Calculated properties

## eulytite-type bismuth germanate
PBEsol+D3(BJ) results
computed largest eigenvalue gap in the neighborhood of the Fermi level: 3.552 eV
computed ε(lowest unoccupied) − ε(highest occupied): 3.552 eV
lab value: band gap = 4.1 eV (eulytite, 298 K, approximate)

## germanium monosulfide (GeS), Cu$_{\mathrm{Ge}}$ in a sheet, 1 in 16
HSE06 hybrid DFT results
computed largest eigenvalue gap in the neighborhood of the Fermi level: 2.353 eV
computed ε(lowest unoccupied) − ε(highest occupied): 0.739 eV
net spin magnetisation per cell: 1 Bohr magnetons
largest local spin magnetic moment μ$_{spin}$: 0.391 Bohr magnetons

## HNiOF [R3m, rhombohedral], Pd$_{\mathrm{Ni}}$, 1 in 7
DSH results
remark: doubtful: the run may have ended in a false, metastable or unconverged electronic or spin state
computed largest eigenvalue gap in the neighborhood of the Fermi level: 6.117 eV
computed ε(lowest unoccupied) − ε(highest occupied): 6.117 eV
net spin magnetisation per cell: 10 Bohr magnetons

## alpha-quartz silica
revPBE0 results
computed largest eigenvalue gap in the neighborhood of the Fermi level: 8.647 eV
computed ε(lowest unoccupied) − ε(highest occupied): 8.647 eV
lab value: band gap = 9.0 eV (quartz, approximate)

## Cd$_2$HfSnO$_6$ [R3, rhombohedral], In$_{\mathrm{Sn}}$, 1 in 4
HSE06 hybrid DFT results
computed largest eigenvalue gap in the neighborhood of the Fermi level: 3.408 eV
computed ε(lowest unoccupied) − ε(highest occupied): 0.000 eV
net spin magnetisation per cell: 1 Bohr magnetons
largest local spin magnetic moment μ$_{spin}$: 0.099 Bohr magnetons

## Mg$_5$ZnO$_6$ [P-4m2, tetragonal], N$_{\mathrm{O}}$ (site 1 of 3), 1 in 12
r2SCAN meta-GGA results
computed largest eigenvalue gap in the neighborhood of the Fermi level: 1.397 eV
computed ε(lowest unoccupied) − ε(highest occupied): 1.397 eV

## Cs3Ag3P2 [R-3m], neutral Cs interstitial, 32-atom cell
HSE06 hybrid DFT results
computed largest eigenvalue gap in the neighborhood of the Fermi level: 1.946 eV
computed ε(lowest unoccupied) − ε(highest occupied): 0.000 eV

## CsGaS$_3$ [P2$_1$/c, monoclinic], Ge$_{\mathrm{Ga}}$, 1 in 8
HSE06 hybrid DFT results
computed largest eigenvalue gap in the neighborhood of the Fermi level: 1.502 eV
computed ε(lowest unoccupied) − ε(highest occupied): 1.099 eV
net spin magnetisation per cell: 1 Bohr magnetons
largest local spin magnetic moment μ$_{spin}$: 0.184 Bohr magnetons
lab value: CsGaS3 (P21/c): optical gap = 2.78 eV (at an unstated temperature, by diffuse reflectance spectroscopy, on a powder)

## tantalum pentoxide (Ta$_2$O$_5$) [Cmmm, orthorhombic]
HSE06 hybrid DFT results
computed largest eigenvalue gap in the neighborhood of the Fermi level: 3.651 eV
computed ε(lowest unoccupied) − ε(highest occupied): 3.651 eV
lab value: Ta2O5 (phase not stated): band gap = 4.0 eV

## Li$_2$ClBr [P-4m2, tetragonal], neutral Br$_{\mathrm{Cl}}$, 32-atom cell
HSE06 hybrid DFT results
computed largest eigenvalue gap in the neighborhood of the Fermi level: 6.488 eV
computed ε(lowest unoccupied) − ε(highest occupied): 6.488 eV

## HfTi$_2$Pt$_4$Sb$_4$ [I-42m, tetragonal], Ta$_{\mathrm{Ti}}$, 1 in 8
HSE06 hybrid DFT results
remark: doubtful
computed largest eigenvalue gap in the neighborhood of the Fermi level: 0.622 eV
computed ε(lowest unoccupied) − ε(highest occupied): 0.622 eV
net spin magnetisation per cell: 1 Bohr magnetons
largest local spin magnetic moment μ$_{spin}$: 0.885 Bohr magnetons

## La$_4$LuScO$_9$ [Cm, monoclinic], P$_{\mathrm{O}}$ (site 1 of 9), 1 in 18
HSE12s results
computed largest eigenvalue gap in the neighborhood of the Fermi level: 1.850 eV
computed ε(lowest unoccupied) − ε(highest occupied): 1.605 eV
net spin magnetisation per cell: 1 Bohr magnetons
largest local spin magnetic moment μ$_{spin}$: 0.548 Bohr magnetons